Computed values

When calcium dicarbide (CaC₂) (space group P4₂/mnm, tetragonal) is calculated with rVV10 (remark: without LO-TO splitting), the highest-frequency Γ mode without LO–TO splitting is 1898 cm-1. In experiments on CaC2 (I4/mmm), the highest zone-centre phonon is 1858 cm⁻¹ (Raman).

We ran HSE06 hybrid DFT on F₆InLa (space group Fm3̄m, cubic) (biaxially strained by +2% in the (001) plane) (remark: without LO-TO splitting) and found that its highest-frequency Γ mode without LO–TO splitting is 559 cm-1.

When S₂Se₄Zr₃ (space group R3, rhombohedral) (+2% [0001] uniaxial strain) is calculated with GFN1-xTB (tight binding) (remark: doubtful: it relaxed to a cell whose proportions differ from the given one's by over 8%; without LO-TO splitting), the highest-frequency Γ mode without LO–TO splitting is 258 cm-1.

When BiGa₃SeTe₅ (space group Cm, monoclinic) is calculated with rVV10 (remark: without LO-TO splitting), the highest-frequency Γ mode without LO–TO splitting is 214 cm-1.